DFT results

r2SCAN gives B5AlSb6 (P3m1) an E_form of 0.32 eV per atom.
PBE+U gives BaAl2SnO6 (R32) an electron effective mass m* of 0.18 mₑ.
r2SCAN gives PbTiO3 (Imma) an atomic volume of 12.2 Å3/atom. In experiments on PbTiO3 (P4mm), the volume is 12.63 Å³/atom (diffraction).
r2SCAN predicts that BaCd2PAs (P4mm) has a density of 5.166 g/cm3, an average nearest-neighbor distance of 2.770 Å, an a of 4.503 Å, a c-axis lattice parameter of 7.420 Å and a Cd-site bond length averaged over the 4 nearest neighbours of 2.758 Å.
LDA gives NiCuAl2 (P4/mmm) an E_form of -0.47 eV per atom.
r2SCAN predicts that alpha-MoB2 (P6/mmm) has an atomic volume of 8.8 Å3/atom. As measured, it has a volume of 8.27 Å³/atom (diffraction).
rSCAN predicts that ordered Si0.375Ge0.625 (P-43m) has a lowest Γ-point phonon frequency excluding acoustic modes (imaginary reported as negative) of 95.88 cm^-1.
r2SCAN predicts that MgAgAs-type HfNiSn (uniaxial [111] strain of -4.5%) has an atomic volume of 18.2 Å3/atom. Measurements on unstrained HfNiSn (F-43m) find a volume of 18.77 Å³/atom (diffraction).
r2SCAN gives LuNi4P2 (P42/mnm) (-0.75% biaxial strain in the (100) plane) an electronic DOS in a window of about ±0.4 eV centered on the Fermi energy of 0.652 states/eV per atom, a strain energy Es of 1.276 meV atom⁻¹ and an average in-plane normal stress (+ tensile, − compressive) of -2.185 GPa.
PBE+D3(BJ) predicts that Sr2CuO2Br2 (I4/mmm) has an electronic DOS in a window of about ±0.2 eV centered on the Fermi energy of 0.129 states/eV per atom.
vdW-DF predicts that Mn2Fe2Co (Cm) (+1.2% biaxial strain in the (001) plane) (remark: doubtful) has an electronic DOS in a window of about ±0.2 eV centered on the Fermi energy of 1.387 states/eV per atom, an electron spin polarization in an energy window around EF of -11.32 % and a maximum local spin moment of 1.454 μB.
PBE+U predicts that Mn2Ga2O5 (Ima2) has a calculated k-mesh bandgap (can be wider than the actual bandgap, values under 0.1 eV given as 0) of 1.07 eV.
PBE predicts that TiNb5W2C4 (Pm) (uniaxial [001] strain of -0.8%) has an electronic DOS in a window of about ±0.4 eV centered on the Fermi energy of 0.427 states/eV per atom.
PBEsol gives Fe7Co5Ni2 (P2/m) an a of 6.369 Å, a b lattice parameter of 2.798 Å, a c-axis lattice parameter of 8.657 Å, a density of 8.691 g/cm3, an average nearest-neighbor distance of 2.408 Å and an angle between the a and c axes of the conventional cell of 95.95 deg.
PBEsol predicts that ZrGeO4 (P21/m) has a density of 5.542 g/cm3, an average nearest-neighbor distance of 1.842 Å, an a of 5.488 Å, a b lattice parameter of 3.650 Å, a c-axis lattice parameter of 6.936 Å and an angle between the a and c axes of the conventional cell of 100.6 deg.
r2SCAN+D3(BJ) gives AgBi2 (I4/mmm) an electronic DOS in a window of about ±0.2 eV centered on the Fermi energy of 0.505 states/eV per atom and a mean magnitude of the group velocity on the Fermi surface of 9.597 10⁵ m/s.